Computed values

We ran r2SCAN+U on Be2MnO3 (Cc, No. 9) and found that its calculated band gap is 3.46 eV.
When SnAs2S (Pmn21) is calculated with DFT-HSE06, the calculated band gap is 0.11 eV.
We ran an optimally tuned hybrid on Li2CaSiO4 (I-42m, No. 121) and found that its calculated band gap is 8.92 eV.
We ran DFT-HSE06 on InSnSe2 (R3m, No. 160) and found that its calculated band gap is 0.00 eV.
We ran r2SCAN+U on NiTa2O6 (P21/c, No. 14) and found that its calculated band gap is 2.76 eV.
When Tl2PbTe2 (R-3m, No. 166) is calculated with rev-vdW-DF2, the calculated band gap is 0.00 eV.
When TlVO3 (Pbcm, No. 57) is calculated with r2SCAN+rVV10, the calculated band gap is 2.99 eV.
We ran PBE0 on TlPbF3 (R3c, No. 161) and found that its calculated band gap is 5.39 eV.
We ran DFT-HSE06 on La2BiH3 (C2/m, No. 12) and found that its calculated band gap is 0.89 eV.
We ran an optimally tuned hybrid with spin-orbit coupling on Rb2MgH4 (Pnma, No. 62) and found that its calculated band gap is 6.92 eV.
We ran DFT-HSE06 on Y2MgS4 (Cmc21) and found that its calculated band gap is 2.22 eV. Experiment gives Y2MgS4 (monoclinic) a band gap of 2.38 eV.
We ran r2SCAN+U on Ac2NiTcO6 (P21, No. 4) and found that its calculated band gap is 0.72 eV.
When CsRh2As2 (I4/mmm, No. 139) is calculated with r2SCAN+rVV10, the calculated band gap is 0.00 eV.
We ran DFT-HSE06 on BeInAlTe4 (I-4, No. 82) and found that its calculated band gap is 1.80 eV.
We ran DFT-HSE06 on Na3OCl (Pm-3m, No. 221) and found that its calculated band gap is 3.54 eV.
When Be3(BO3)F3 (Cmc21, No. 36) is calculated with DD-r2SCANH, the calculated band gap is 12.30 eV.
We ran DFT-HSE06 on K4PdSn4 (C2/c, No. 15) and found that its calculated band gap is 0.94 eV.
When Ruddlesden-Popper Ba2SnO4 is calculated with HSEsol, the calculated band gap is 4.60 eV.
When Ac2ZrS5 (Pbam, No. 55) is calculated with DFT-HSE06, the calculated band gap is 1.05 eV.
When Pd2Au7In3 (P4/mmm, No. 123) is calculated with DFT-r2SCAN, the calculated band gap is 0.00 eV.
When SrBi2O6 (P-31m, No. 162) is calculated with r2SCAN+rVV10, the calculated band gap is 1.77 eV. In the lab, SrBi2O6 (P-31m) shows a band gap of 1.93 eV (PbSb2O6 type).
When half-Heusler TiIrSb (F-43m) is calculated with DFT-r2SCAN, the calculated band gap is 1.08 eV. In experiments on it, the optical gap is 2.4 eV (diffuse reflectance).
When FeB2 (Pnma) is calculated with DFT-HSE06, the calculated band gap is 1.18 eV.
When BaIn2As2 (R-3m, No. 166) is calculated with DFT-r2SCAN, the calculated band gap is 0.00 eV.